Calculated properties

Crystal & Symmetry & System & Theory & Remark & Volume per atom [Å^3/atom] & observed \\
\hline
tetragonal ZnBeGe$_{2}$As$_{4}$ & I-4, #82 & - & DFT-r2SCAN & - & 21.1 & - \\
ZrGeSi (Si content 75%) & Pnma, #62 & substitutionally disordered alloy & DFT-r2SCAN & - & 17.9 & - \\
trigonal ThPo$_{2}$ & P-3m1, #164 & - & r²SCAN+rVV10 & - & 42.1 & - \\
BiMoO4 & Cmcm & - & r²SCAN+U & - & 13.7 & - \\
monoclinic Al$_{3}$YN$_{4}$ & Cm, #8 & - & DFT-r2SCAN & - & 12.2 & - \\
monoclinic C$_{10}$Cl$_{8}$ (octachloronaphthalene) & P2$_{1}$/c, #14 & - & r²SCAN+rVV10 & - & 17.1 & volume = 17.48 Å³/atom (100 K, diffraction) \\
GdGa$_{0.625}$Sc$_{0.375}$O$_{3}$ & Pnma, #62 & substitutionally disordered alloy & DFT-r2SCAN & - & 11.7 & - \\
LaNi$_{0.25}$Fe$_{0.75}$O$_{3}$ & R-3c, #167 & substitutionally disordered alloy & r²SCAN+U & One of its two starts of the spins gave no result, and may have been far lower, so its energies are only upper limits & 12.1 & - \\